First-principles data

crystal & symmetry & measured & theory & V/N [Å³/atom] \\
\hline
Ba$_{2}$In$_{3}$Rh$_{2}$ & C2/m, no. 12 & - & r²SCAN & 26.4 \\
Ca2B8O13(OH)2 & P-1 & volume = 9.79 Å³/atom (diffraction) & r²SCAN & 9.8 \\
IrMnRh$_{14}$ & P4/mmm, no. 123 & - & r²SCAN & 13.8 \\
Fe$_{3}$GeSn$_{2}$ & P6/mmm, no. 191 & - & r²SCAN & 17.3 \\
MoOSe$_{9}$Ta$_{4}$ & R3m, no. 160 & - & r²SCAN+rVV10 & 20.7 \\
Cu$_{9}$Ga$_{2}$La$_{3}$ & Immm, no. 71 & - & r²SCAN & 17.4 \\
C12H16N2O5 & P-1 & - & r²SCAN+rVV10 & 8.5 \\
Ba3MgZn3 & Cmcm & - & r²SCAN & 33.2 \\
Y4Bi2SbSe & P2/m & - & r²SCAN+rVV10 & 28.9 \\
La$_{3}$Si$_{4}$ & Cmcm, no. 63 & - & r²SCAN & 24.2 \\
Mo2O2(PO4)(P2O7) & P-1 & - & r²SCAN+U & 15.4 \\
AcIr$_{3}$Ni$_{2}$ & P6/mmm, no. 191 & - & r²SCAN & 16.7 \\
Cu$_{3}$P$_{4}$Sr$_{2}$ & Ibam, no. 72 & - & r²SCAN & 18.3 \\
Ge$_{2}$Ru$_{2}$Tb & I4/mmm, no. 139 & volume = 17.60 Å³/atom (diffraction) & r²SCAN & 17.6 \\
NaTlCu2F8 & I422 & - & r²SCAN & 12.1 \\
MnSn3Br6Cl2 & C2/m & - & r²SCAN+U+rVV10 & 31.3 \\